At the LDA level, a sheet of GeSb2Te4 (two layers, parallel, Te over Te) (remark: doubtful) shows an E_vac − E_F of 4.22 eV.
According to HSE06@PBE, a sheet of SeTeW (two layers, turned 180°, Te over a hollow) (remark: doubtful) has an E_vac − E_CBM of 4.06 eV.
At the PBE level, monoclinic Al2As3Ga2Sb (C2) (remark: doubtful: it includes the strain energy of another functional's geometry) shows a ΔH_f of -0.34 eV atom⁻¹.
At the PBE+D2 level, a sheet of MoSe2 shows an E_vac − E_VBM of 5.30 eV.
At the LDA level, hexagonal AuGeLu (P63mc) shows an a of 4.347 angstrom, a unit-cell edge length c of 6.952 angstrom, a mass per unit volume of 12.98 g cm⁻³, an average nearest-neighbor distance of 2.686 angstrom and a mean separation ⟨d⟩ between germanium and its 10 closest neighbors of 2.898 angstrom. Measurements on it find a = 4.377, c = 7.117 Å (single crystal, 295 K, single-crystal X-ray diffraction).
According to PBE+D3(BJ), a sheet of BiSbTe3 (two layers, turned 180°, Te over Bi) has an adhesion energy between the two layers of 0.420 J m-2.
According to rSCAN, orthorhombic Ge2MoSi2W (Cmmm) (1 + 1 superlattice) has a calculated band gap of 0.00 eV.
At the PBE+D4 level, a sheet of GaS (two layers, parallel, S over S) shows an E_vac − E_CBM of 3.81 eV.
According to PET-OMat-S (machine-learned potential), antiperovskite CGaMn3 (Pm-3m) has a cell volume per atom of 11.0 A^3/atom. Experimentally, it has a volume of 11.83 Å³/atom (diffraction).
According to optB88-vdW, WSeS (P-3m1) (2 + 2 superlattice) has a hole effective mass (harmonic mean over directions) of 0.821 m₀.
At the PBEsol level, orthorhombic CNNbTa (Pmma) (1 + 1 superlattice) shows a density of states N(E) averaged over approximately E_F ± 0.4 eV of 0.411 states/eV per atom.
At the LDA level, PdIrCo4Pt2 (P2/c) (2 + 2 superlattice) shows a total magnetic moment per atom of 1.01 μB/atom.
At the PBE+D3 level, a sheet of Sb2SeTe2 (remark: doubtful) shows an E_vac − E_CBM of 3.79 eV.
At the r2SCAN level, α-Zr (P63/mmc) shows a cell volume per atom of 23.4 A^3/atom. As measured, it has a volume of 23.28 Å³/atom (diffraction).
At the LDA level, rhombohedral Al2As2GaInP2 (R3m) (2 + 2 superlattice) shows a hole effective mass (harmonic mean over directions) of 0.223 m₀.
At the PET-OMAD-S (machine-learned potential) level, orthorhombic Ge4MoSi4WZr2 (Pmc21) (2 + 2 superlattice) shows a ΔH_f of -0.35 eV atom⁻¹.
According to PET-MAD-S 1.6 (machine-learned potential), a sheet of In2S4Zn (remark: doubtful: it includes the strain energy of another functional's geometry) has a ΔH_f of -0.76 eV atom⁻¹.
At the PW91 level, TiCo2Al (P4/mmm) (remark: doubtful: it includes the strain energy of another functional's geometry) shows a ΔH_f of -0.53 eV atom⁻¹. When TiCo2Al (Fm-3m) is measured, the formation enthalpy is -220 kJ/mol (powder, 298 K, high-temperature direct synthesis calorimetry).
At the PET-OMAD-S (machine-learned potential) level, orthorhombic NbSi8Ta2Ti (C222) (1 + 1 superlattice) shows a modulus of rigidity (Hill average) of 119.0 GPa and a Young's modulus (Voigt–Reuss–Hill average) of 287.2 GPa.
According to PBE, TaNbC2 (P-6m2) has a ΔH_f of -0.22 eV atom⁻¹.
At the CHGNet 0.3.0 (machine-learned potential) level, rhombohedral C2FeMnO6 (R32) (2 + 2 superlattice) (remark: not the ground state) shows a compression modulus of 72 GPa.
According to PBEsol, monoclinic N2NbZr (C2/m) has a density of states N(E) averaged over approximately E_F ± 0.4 eV of 0.353 states/eV per atom.
According to LDA, trigonal CsKP2Sn2 (P3m1) (1 + 1 superlattice) (remark: doubtful: it includes the strain energy of another functional's geometry) has a ΔH_f of -0.38 eV atom⁻¹.
According to RPBE, triclinic Ge2O8SiSn (P1) (1 + 1 superlattice) has a cell volume per atom of 16.5 A^3/atom.